Within r²SCAN+rVV10, Th4AuAs3 [Pm-3m] is found to have a net magnetic moment of 0.00 μB per atom. PtFeGe2 [Pmc21, no. 26] was studied in r²SCAN, where its density equals 10.89 g/cm³, its energy above competing phases equals 78 meV/atom, its cohesive energy equals 4.73 eV/atom and its states at Fermi level equals 0.31 per eV per atom. Within r²SCAN+rVV10, zinc-blende GeC [F-43m] is found to have a formation energy of 0.34 eV per atom. Within r²SCAN+rVV10, V2Se9 [C2/c] is found to have a density of 4.98 g/cm³, an energy above competing phases of -5 meV/atom and a cohesive energy of 3.58 eV/atom. Within r²SCAN+rVV10, Th2NaB3N6 [P-1, no. 2] is found to have a volume of 12.0 Å³ per atom. NbLaS4 [I4/mcm, no. 140] was studied in r²SCAN+rVV10, where its density equals 3.37 g/cm³, its energy above competing phases equals 237 meV/atom and its cohesive energy equals 5.35 eV/atom. Experimentally, Cu2V2O7 (P-1) has a bulk modulus of 67 GPa (give or take 8, at room temperature, by x-ray diffraction under pressure, on a single crystal). Cu2V2O7 [P-1] was studied in r²SCAN+U, where its bulk modulus equals 82 GPa. AcMnN2 [P1] was studied in r²SCAN, where its shear modulus equals 62 GPa and its Young's modulus equals 158 GPa. Within r²SCAN+U, CoPtO3 [R-3] is found to have a volume of 10.8 Å³ per atom. Within r²SCAN, the (10-12) surface plane of Sn2TlV9 [P-3c1, no. 165] is found to have a surface energy of 1.97 J/m². Within r²SCAN+rVV10, ZrY2GeSe6 [P-1, no. 2] is found to have a calculated least direct gap of 0.86 eV. Within r²SCAN, the (20-21) surface plane of BeOs3Zr3Si2 [P-62m, no. 189] is found to have a surface energy of 2.72 J/m². Sr2CuNiCoFeN4 [P4mm] was studied in r²SCAN, where its formation energy equals -0.38 eV per atom. Within r²SCAN, K2LiTa3O9 [Cmmm] is found to have a net magnetic moment of 0.00 μB per atom. Within r²SCAN+rVV10, Th3La2 [R-3m, no. 166] is found to have a volume of 32.4 Å³ per atom. SnCa4O5 [P21/m, no. 11] was studied in r²SCAN, where its formation energy equals -2.79 eV per atom. Within HSE, MoWO6 [I212121, no. 24] is found to have a calculated least direct gap of 4.00 eV, a density of 4.67 g/cm³ and an energy above competing phases of 29 meV/atom. Within r²SCAN, Nb3Co5B2 [P4/mbm] is found to have a density of 8.54 g/cm³, an energy above competing phases of 56 meV/atom, a cohesive energy of 5.84 eV/atom and a states at Fermi level of 0.57 per eV per atom. gold(I) oxide [P4/nmm, no. 129] (NSP calculation) was studied in r²SCAN+rVV10, where its density equals 13.75 g/cm³, its cohesive energy equals 3.22 eV/atom and its states at Fermi level equals 0.173 per eV per atom. Zr3SrCS5 [P21/c, no. 14] was studied in r²SCAN, where its net magnetic moment equals 0.00 μB per atom. MoZr2GaN5 [P3, no. 143] was studied in r²SCAN, where its volume equals 12.4 Å³ per atom. SnHgK [C2/m, no. 12] was studied in r²SCAN+rVV10, where its net magnetic moment equals 0.00 μB per atom. TiAl2InO6 [P-1, no. 2] was studied in r²SCAN+U, where its volume equals 11.3 Å³ per atom. Within r²SCAN, Ta2MgN4 [P-3m1, no. 164] is found to have a calculated band gap of 2.42 eV.